DFT results

Mn2Rh3Si (space group Cmmm) by r2SCAN (remark: metallic, and in good metals electrons carry most of the heat) → ratio of bulk modulus to shear modulus 2.08, longitudinal wave velocity 5.98 km s⁻¹, S-wave velocity V_S 3.24 km s⁻¹, Debye-averaged speed of sound 3.61 km s⁻¹, T_Debye 451 K, theoretical minimum κ_L 1.2 W/mK
RaPaO₂N (space group P4/mmm) by r2SCAN → effective mass of electrons 5.90 mₑ
RaSc₂(SeO₃)₄ (space group P-1) by r2SCAN → closest Se–O contact distance 1.68 Å, closest Sc–O contact distance 2.07 Å, closest Ra–O contact distance 2.82 Å
BaMgRhAl₂ (space group P4/mmm) by r2SCAN → DOS at E_F 0.36 per eV per atom
NbPt₅Zn (space group P4/mmm) by r2SCAN → DOS at E_F 0.33 per eV per atom
ZrCoBi (space group F-43m) by r2SCAN → modulus of elasticity in shear 70.0 GPa, Young modulus 178 GPa, Poisson's coefficient ν 0.27, density 10.1 g/cm3, bulk modulus 131 GPa, universal anisotropic index 0.36; vs experimental value: Poisson's ratio = 0.278 (polycrystal, 295 K, ultrasonic speeds of sound)
Fe₂Co₃Ni (space group Cmmm) by r2SCAN → formation enthalpy -0.10 eV per atom
C₁₂H₁₂N₂O₂ (space group P2₁/c) by r²SCAN+rVV10 shifted to the HSE06 gap → n_b(589 nm) 1.66, a-axis refractive index at 589 nm 1.82, n_c(589 nm) 1.93
CaIn₂Bi (space group I-4m2) by r²SCAN+rVV10 → number of 6p electrons per bismuth atom in filled states 3.5, barycentre of the filled part of the Bi 6p band referenced to the Fermi energy -2.60 eV
Pd₃As₂S₈ (space group P-3m1) by r²SCAN+rVV10 → formation enthalpy -0.21 eV per atom
Cu₃CoS₄ (space group I-42m) by HSE06 → calculated electronic band gap 0.00 eV
Nb₂WPd (space group Cmmm) by r2SCAN → DOS at E_F 0.54 per eV per atom
MgInCrO4 (space group P4122) by HSE06 → maximum absolute local magnetic moment on Cr (atomic-sphere integration) 2.47 Bohr magnetons
Na5CoO4 (space group Pbca) by r²SCAN+U → mean Bader effective charge Q_B of Na 0.85 e, mean Bader effective charge Q_B of Co 1.45 e, mean Bader effective charge Q_B of O -1.43 e
BaPd₂Ge (space group Pmmn) by r2SCAN → interband part of Im ε(ω) at a photon energy of 3 eV 7.0, interband part of Im ε(ω) at a photon energy of 5 eV 4.9
Ca₃Au (space group P2₁/m) by r2SCAN → closest Ca–Au contact distance 2.98 Å
YZr₂As₃ (space group Immm) by r2SCAN → formation enthalpy -1.44 eV per atom
Zr₃Ni₄Bi₄ (space group I-42m) by r²SCAN shifted to the HSE06 gap → long-wavelength index of refraction 4.39, optical permittivity ε_opt 19.2, n at 589 nm 5.54, long-wavelength birefringence 0.053, Δn(589 nm) 1.064, absorption threshold for vertical transitions at α = 1 μm⁻¹ 1.34 eV
Zr₅Ga₃O (space group P6₃/mcm) by r2SCAN → small-sphere absorption in water over the 400–700 nm range 14 μm²/μm³, small-sphere absorption in water over the 700–1350 nm range 5.3 μm²/μm³
CsUPuO₆ (space group Imma) by r²SCAN shifted to the HSE06 gap → long-wavelength index of refraction 2.09, optical permittivity ε_opt 4.35, n at 589 nm 2.20, long-wavelength birefringence 0.156, Δn(589 nm) 0.236, absorption threshold for vertical transitions at α = 1 μm⁻¹ 2.71 eV
BaSrSn₃ (space group Cmcm) by r2SCAN → modulus of elasticity in shear 15.6 GPa, Young modulus 40.6 GPa, Poisson's coefficient ν 0.30, density 5.34 g/cm3, bulk modulus 33.7 GPa, universal anisotropic index 1.3
Cs₆PbSe₄ (space group P6₃mc) by r²SCAN+rVV10 → closest Pb–Se contact distance 2.86 Å, closest Cs–Se contact distance 3.53 Å
Fe3NiSb12 (space group R-3) by r2SCAN → spin polarization at the Fermi level -1 %
LiLa₂AsO₆ (space group C2/m) by r2SCAN → energy offset between the first and second valence bands 0.18 eV
CsIn2TiCl6 (space group C2/m) by r²SCAN+U+rVV10 → hole effective mass along a 2.1 mₑ, effective mass of holes in the b direction 4.7 mₑ
MgHf₄Ir₅ (space group P4/mmm) by r2SCAN → real dielectric function ε_1(633 nm) -1.5, optical dielectric constant (imaginary part, 633 nm) 14
Rb₂CrU₂S₆ (space group C2/m) by HSE06 → calculated electronic band gap 1.48 eV
Sr₃SeS₂ (space group Immm) by r²SCAN+rVV10 → avg. Bader vol. (Sr) 19.1 Å^3, avg. Bader vol. (Se) 39.7 Å^3, avg. Bader vol. (S) 36.3 Å^3
KCu₂VBr₈ (space group P-1) by HSE06 → calculated electronic band gap 0.56 eV
Y₄SbTe₃ (space group I4/mmm) by r²SCAN+rVV10 → volume per atom 29.1 Å³/atom
Ca2Au4Zn5 (space group Fmmm) by r2SCAN → avg. Bader vol. (Ca) 14.3 Å^3, avg. Bader vol. (Au) 25.1 Å^3, avg. Bader vol. (Zn) 16.6 Å^3
Ag2ZnPdF6 (space group P21/c) by r2SCAN → modulus of elasticity in shear 16.8 GPa, Young modulus 46.7 GPa, Poisson's coefficient ν 0.39, density 6.21 g/cm3, bulk modulus 62.6 GPa, universal anisotropic index 2.3